Computed values

Crystal & Space group & System & measured & Theory & Remark & Result \\
\hline
Hf3SiN & Cmcm, #63 & - & - & r²SCAN & - & calculated band gap 0.00 eV \\
Ba2LaAgTi4O12 & Amm2, #38 & - & - & r2SCANh & without LO-TO splitting & highest zone-center phonon 834 cm-1 \\
C14 VBe2 & P6_3/mmc, #194 & - & - & r²SCAN & the magnetic order is undecided & largest atomic moment 0.71 μB; magnetisation 0.00 T; size of the spin polarisation at Fermi level 0.00 %; lead of parallel spins over the best other order -0.4 meV per magnetic atom \\
tetraberyllium boride & I4/m, #87 & - & Be4B (P4/nmm): volume 8.00 Å³/atom (diffraction) & r²SCAN & - & volume 7.5 Å³/atom \\
MnPd2F6 & C2/m & - & - & r2SCAN+U & - & formation energy -1.90 eV/atom \\
rubidium calcium iodide (RbCaI3) & Pnma, #62 & gap: G0W0 & - & the Bethe-Salpeter equation (on r2SCAN's bands) & - & binding energy of the lowest singlet exciton by the Bethe-Salpeter equation 0.709 eV; separation of the lowest singlet from the first that isn't dark 219 meV; height of the lowest singlet exciton above the lowest triplet 65.9 meV \\
Ba2Sn4Te5Se & P-3m1, #164 & carriers: both & - & full matrix elements in PBEsol, on HSE06's bands & - & electron mobility from full matrix elements 200 cm²/(V s); hole mobility from full matrix elements 210 cm²/(V s) \\
bismuth manganese titanium oxide (Bi2MnTiO6) & R3, #146 & - & - & r²SCAN & - & volume 13.1 Å³/atom \\
Cs4Na2Y2(O2)F10 & Fmmm, #69 & - & - & HSE & - & calculated band gap 4.36 eV \\
HgIn3C2 & Pmma & - & - & r²SCAN & - & density 7.24 g/cm³; cohesive energy 3.78 eV/atom; states at Fermi level 0.30 per eV per atom \\
GaBP2 & I-42d, #122 & temperature: 300 & - & HSE & - & lattice thermal conductivity in its best direction at 300 K by the Boltzmann equation in HSE06 77.43 W/(m K); mean lattice thermal conductivity with one isotope of each element at 300 K by the Boltzmann equation in HSE06 78.79 W/(m K); share of the heat-carrying phonons' scattering that is by four-phonon collisions at 300 K by the Boltzmann equation in HSE06 4.0 %; free path beyond which half of the heat is carried at 300 K by the Boltzmann equation in HSE06 689.7 nm; lattice thermal conductivity along a at 300 K by the Boltzmann equation in HSE06 77.43 W/(m K); lattice thermal conductivity along b at 300 K by the Boltzmann equation in HSE06 77.43 W/(m K) \\
CdZn3Sb8O16 & P222, #16 & - & - & r²SCAN & - & magnetic moment 0.00 μB/atom \\